First-principles data

lanthanum oxytelluride (La2O2Te) in I4/mmm, tetragonal was studied in PBEsol, where its mean atomic volume equals 21.6 Å³ per atom. Experimentally, it has a volume of 22.13 Å³/atom (diffraction).
Within MACE-MPA-0 (machine-learned potential), Y2GeSiO7 in Pm, monoclinic ((001) plane strained biaxially by +2%) is found to have a mean atomic volume of 14.2 Å³ per atom.
Within r²SCAN, NbW3C2N2 in Pmm2 is found to have a length of lattice vector a of 2.927 Å, a unit-cell parameter b of 5.687 Å, a unit-cell parameter c of 5.054 Å, a ρ of 13.75 g/cm^3, a ⟨d_NN⟩ of 2.180 Å and a shortest C–neighbor distance in the first coordination shell of 2.150 Å.
La3Ge2N3O4 in I-4m2 was studied in r²SCAN, where its enthalpy of formation equals -1.99 eV atom⁻¹.
Within rVV10, NiAs-type titanium monotelluride in P6_3/mmc, hexagonal is found to have a calculated E_gap of 0.00 eV.
Within PBEsol, intermetallic Ni5AuSn2 in Amm2, orthorhombic is found to have a mean atomic volume of 13.4 Å³ per atom.
Within GW (G₀W₀@LDA), rock-salt NaCl in Fm-3m, cubic is found to have a calculated smallest direct gap of 7.977 eV. When it is measured, the band gap is 8.6 eV (NaCl structure).
Within PBEsol, tetragonal BTO (remark: doubtful) is found to have a linear birefringence (e-ray index minus o-ray index) of -0.158. In the lab, it shows a size of the birefringence of 0.055 (tetragonal, single crystal, at 589 nm, 298 K).
ordered Hf0.25Ti0.75Si in Pmmm, orthorhombic (+1% biaxial strain in (010), no Poisson relaxation) was studied in PBEsol, where its DOS within ~0.2 eV of E_F equals 0.549 states/eV per atom and its avg. in-plane stress (+ = tension) equals 3.466 GPa.
Within GFN1-xTB (tight binding), ordered Sn0.25Si0.25Ge0.5 in P3m1, trigonal (P3m1-ordered, unlike-pair fraction 17%) is found to have a mean atomic volume of 25.6 Å³ per atom.
Within PBEsol, the zirconium niobium fluoride ZrNbF6 in I4/mmm, tetragonal (remark: doubtful) is found to have a DOS within ~0.4 eV of E_F of 0.787 states/eV per atom.
In3PAs2 in P3m1, trigonal was studied in PET-MAD-S 1.6 (machine-learned potential), where its Voigt–Reuss–Hill shear modulus equals 25.65 GPa, its isotropic Young's modulus in the Voigt–Reuss–Hill (VRH) scheme equals 67.15 GPa, its C11 equals 98.86 GPa, its C12 equals 41.38 GPa, its C13 equals 35.09 GPa and its C33 equals 107.0 GPa.
A sheet of GaTe was studied in r²SCAN, where its valence band maximum below the vacuum level equals 5.51 eV.
Within PBE, InPS4 in I-4, tetragonal (uniaxial strain ∥ [100]: +1%) is found to have a mean atomic volume of 26.2 Å³ per atom. In experiments on unstrained InPS4 (I-4), the volume is 23.87 Å³/atom (diffraction).
Within PBE, LiGaAsCl in I2_12_12_1, orthorhombic is found to have a mean atomic volume of 23.6 Å³ per atom.
Li2SrNb2O7 in Cmcm (+0.75% biaxial strain in the (001) plane) was studied in PBE, where its calculated smallest direct gap equals 1.823 eV.
Within PBE, ordered Ge0.625Si0.375 in P3m1, trigonal (remark: without LO-TO splitting) is found to have a highest Γ-point phonon frequency of 391 cm⁻¹.
In3Al2AsSb4 in R3m was studied in PET-MAD-S 1.6 (machine-learned potential), where its mean atomic volume equals 31.3 Å³ per atom.
intermetallic WFe2Al in I4/mmm, tetragonal was studied in PBE, where its DOS within ~0.4 eV of E_F equals 0.555 states/eV per atom, its highest spin magnetic moment among all atomic sites equals 1.066 Bohr magnetons, its Voigt–Reuss–Hill shear modulus equals 115.6 GPa, its isotropic Young's modulus in the Voigt–Reuss–Hill (VRH) scheme equals 295.0 GPa, its highest Γ-point phonon frequency of the simulation cell equals 357.1 cm⁻¹ and its Poisson's ratio ν_H in the Hill approximation equals 0.276.
Within PBEsol, the hafnium zirconium titanium nitride Hf2Zr3Ti2N7 in C2/m, monoclinic is found to have a calculated E_gap of 0.00 eV.
Within r²SCAN, cadmium metasilicate (CdSiO3) in C2/m, monoclinic (6 GPa) is found to have a calculated smallest direct gap of 2.229 eV. In experiments on CdSiO3 (P21/c) at ambient pressure, the band gap is 5.1 eV (powder, 10 K, synchrotron UV-VUV luminescence excitation edge).
layered hexagonal aluminum nitride in P6_3/mmc, hexagonal ((10-10) plane strained biaxially by -1.5%) was studied in rev-vdW-DF2, where its mean atomic volume equals 9.8 Å³ per atom. In the lab, unstrained AlN (P63mc) shows a volume of 10.43 Å³/atom (diffraction).
ordered Na0.75Li0.25S in P-6m2, hexagonal (uniaxial strain ∥ [0001]: -2%) was studied in PBEsol, where its mean atomic volume equals 20.2 Å³ per atom.
Within PBE, silver(I) nitrate (AgNO3) in R3m, rhombohedral (lattice fixed to that of KNO3) is found to have a ⟨d_NN⟩ of 1.578 Å and an average distance from the Ag site to its 9 nearest neighbors of 2.928 Å.